Calculated properties

DFT (PBEsol) gives LiTiWO5 (Amm2) (-0.75% uniaxial deformation along [001]) a volume per atom of 12 A^3/atom.
DFT (PBEsol) predicts that HfTa2N3 (P-3m1) has a volume per atom of 11 A^3/atom.
DFT (PBE) predicts that Te-I (+1.5% isotropic strain within the (10-10) plane) has a strain energy of 2.212 meV per atom and an avg. in-plane stress (+ = tension) of 0.674 GPa.
HSE06@PBE gives ordered Mg0.5Zn0.5O (P-4m2) (under biaxial strain of +2.4% in the (100) plane, other dimensions fixed) a calculated lowest direct bandgap of 3.351 eV. As measured, Mg0.5Zn0.5O (alloy, P63mc) has a band gap of 4.5 eV (film).